HfSn4Se10 [P-3m1], -4.5% uniaxial strain along [1-100], other dimensions held
functional: HSE06+D3
calculated energy band gap: 0.72 eV

CaIrPb2 [Cmcm]
functional: r²SCAN+rVV10
volume: 23.8 Å³/atom

Sc5MnPd4 [P4/mmm]
functional: GGA-PBEsol
formation energy from the elements: -0.70 eV per atom

CuAl₆ [I4/mmm], under biaxial strain of -2.25% in the (001) plane, other dimensions fixed
functional: OFR2
D(E) averaged from about 0.2 eV below to about 0.2 eV above EF: 0.352 states/eV per atom

barium monoaluminate (BaAl₂O₄) [P6₃22], (0001) biaxial strain, ε = +2.4%
functional: GGA-PBEsol
volume: 15.4 Å³/atom
experiment: unstrained BaAl2O4 (P6322): volume 14.82 Å³/atom (diffraction)

Ni₅In₂Bi [I4/mmm]
functional: GGA-PBEsol
volume: 14.4 Å³/atom

WMo₂Se₆ [P6̄m2], (0001) biaxial strain, ε = -3%
functional: r²SCAN
calculated energy band gap: 1.13 eV

HfZrCSi [R3m]
functional: SevenNet-l3i5 (machine-learned potential)
Hill-averaged shear modulus GH: 80.49 GPa
Hill-averaged Young's modulus: 206.7 GPa
elastic constant C11: 273.4 GPa
elastic constant C12: 93.33 GPa
elastic constant C13: 113.3 GPa
elastic constant C33: 247.8 GPa

Mg₂Sc₂Pt₃ [R3̄m], (0001) biaxial strain, ε = -1.5%
functional: TPSS
D(E) averaged from about 0.2 eV below to about 0.2 eV above EF: 0.526 states/eV per atom

Au₅NiAs [P4/mmm]
functional: GGA-PBEsol
volume: 17.3 Å³/atom

SnWS4 [P-4m2]
functional: GGA-PBEsol
D(E) averaged from about 0.4 eV below to about 0.4 eV above EF: 0.347 states/eV per atom

Sr₂CoGe [R3m], -1% axial strain in the [0001] direction
functional: GGA-PBEsol
remark: doubtful
average Fermi velocity: 2.581 10⁵ m/s